{"compound": "4H-elemental silicon", "system": "+2% equibiaxial strain in (11-20)", "method": "PBEsol", "lattice constant a [Å]": 3.887, "lattice constant c [Å]": 12.86, "density [g/cm³]": 2.251, "mean distance to the nearest neighbour [Å]": 2.366, "shortest distance from Si to its first shell of neighbours [Å]": 2.366, "longest distance from Si to its first shell of neighbours [Å]": 2.409, "experiment": "unstrained Si (4H, P63/mmc): a = 3.84, c = 12.59 Å (single crystal, X-ray diffraction); unstrained Si (diamond, Fd-3m): density 2.3296 g/cm³ (298 K, X-ray density)"}
{"compound": "lithium metaniobate", "space_group": "P21/c", "system": "ε_[010] = -1.5%, uniaxial", "method": "PBEsol", "volume [Å³ per atom]": 11.9, "experiment": "unstrained LiNbO3 (R3c): volume 10.62 Å³/atom (293 K, diffraction)"}
{"compound": "Zr2SnPtS8", "space_group": "C2/m", "method": "PET-OMAD-S (machine-learned potential)", "volume [Å³ per atom]": 21.8}
{"compound": "NiCu4Al2", "space_group": "R3m", "system": "+0.75% equibiaxial strain in (0001)", "method": "PBE", "volume [Å³ per atom]": 12.9}
{"compound": "delta-tantalum(III) nitride", "method": "MACE-MPA-0 (machine-learned potential)", "volume [Å³ per atom]": 11.0, "experiment": "TaN (P6/mmm): volume 11.28 Å³/atom (diffraction)"}
{"compound": "Ta2Nb3MoC6", "space_group": "P3m1", "system": "-1% equibiaxial strain in (11-20)", "method": "PBEsol", "density of states within about 0.4 eV of the Fermi level [states/eV per atom]": 0.367, "energy relative to the unstrained cell [meV/atom]": 4.865, "mean in-plane stress, positive in tension [GPa]": -7.293}
{"compound": "GeTaCSn", "space_group": "Pmm2", "method": "MACE-MPA-0 (machine-learned potential)", "remark": "doubtful: it relaxed to a cell whose proportions differ from the given one's by over 8%", "lowest optical phonon at the zone centre (negative if imaginary) [cm⁻¹]": 40.13}
{"compound": "Sr2ZrTiO6", "space_group": "Fm-3m", "system": "ε_[001] = -3%, uniaxial", "method": "PBE", "calculated band gap [eV]": 2.36}
{"compound": "AgInBi2", "space_group": "Immm", "method": "PET-OMAD-S (machine-learned potential)", "bulk modulus [GPa]": 56}
{"compound": "CaAl2HfO6", "space_group": "Imm2", "system": "ε_[100] = +2.4%, uniaxial", "method": "PBEsol", "lattice constant a [Å]": 5.334, "lattice constant b [Å]": 7.358, "lattice constant c [Å]": 5.108, "density [g/cm³]": 6.104, "mean distance to the nearest neighbour [Å]": 1.938, "shortest distance from Hf to its first shell of neighbours [Å]": 2.043}
{"compound": "Co2OTe", "space_group": "P3m1", "system": "uniaxial strain ∥ [11-20]: +3.6%, transverse dimensions constant", "method": "PET-OMat-S (machine-learned potential)", "remark": "doubtful: it relaxed to a cell whose proportions differ from the given one's by over 8%", "energy relative to the unstrained cell [meV/atom]": 5.724, "uniaxial stress, positive in tension [GPa]": 2.637}
{"compound": "rock-salt mercury(II) telluride", "system": "relaxed from P3121", "method": "HSE06", "remark": "doubtful: the cell's symmetry or starting geometry may have kept it from a lower structure", "calculated band gap [eV]": 0.00, "experiment": "HgTe (phase not stated): band gap 0.0 eV (zero-gap material)"}
{"compound": "GeSi2", "space_group": "I-4m2", "system": "+1% biaxial strain in the (001) plane", "method": "PBEsol", "volume [Å³ per atom]": 21.2}
{"compound": "boron monophosphide", "space_group": "P-6m2", "system": "biaxially strained by +2% in the (0001) plane, cell otherwise fixed", "method": "LDA", "remark": "doubtful", "hole mass (harmonic mean over directions) [m_e]": 0.306}
{"compound": "Fe2S3O12", "space_group": "R-3", "system": "+2% equibiaxial strain in (0001)", "method": "MACE-MPA-0 (machine-learned potential)", "volume [Å³ per atom]": 13.9, "experiment": "unstrained Fe2S3O12 (R-3): volume 12.75 Å³/atom (diffraction)"}
{"compound": "HfNbN2", "space_group": "C2/m", "system": "C2/m order", "method": "r2SCAN+rVV10", "remark": "doubtful: it includes the strain energy of another functional's geometry", "energy of formation [eV per atom]": -1.65}
{"compound": "Ge2Sb2Te5", "space_group": "R3m", "method": "AM05", "remark": "doubtful: it includes the strain energy of another functional's geometry", "energy of formation [eV per atom]": -0.10, "experiment": "Ge2Sb2Te5 (layered tetradymite-like, P-3m1): formation enthalpy -96.16 kJ/mol (298 K, silver-saturated, extrapolated from 455-505 K, EMF of galvanic cells)"}
{"compound": "SbGaAl2N4", "space_group": "P-42m", "method": "LDA", "density of states within about 0.2 eV of the Fermi level [states/eV per atom]": 0.310}
{"compound": "Be5Hf", "space_group": "P6/mmm", "method": "r2SCAN", "volume [Å³ per atom]": 10.1}
{"compound": "Pb2SnTiO6", "space_group": "R3m", "system": "+2% equibiaxial strain in (0001)", "method": "GW (G0W0 from PBE)", "calculated band gap [eV]": 3.34}
{"compound": "MgHgZnO3", "space_group": "P3m1", "method": "r2SCAN", "volume [Å³ per atom]": 13.4}
{"compound": "Ti2Mo2CN", "space_group": "I-4m2", "system": "at 12 GPa", "method": "MS2", "density of states within about 0.2 eV of the Fermi level [states/eV per atom]": 0.759}
{"compound": "SnGeSi", "space_group": "C2/m", "method": "PBEsol+SOC", "density of states within about 0.2 eV of the Fermi level [states/eV per atom]": 0.091}
{"compound": "YScCo2Ga10", "space_group": "Pmmm", "method": "optB88-vdW", "density of states within about 0.4 eV of the Fermi level [states/eV per atom]": 0.356}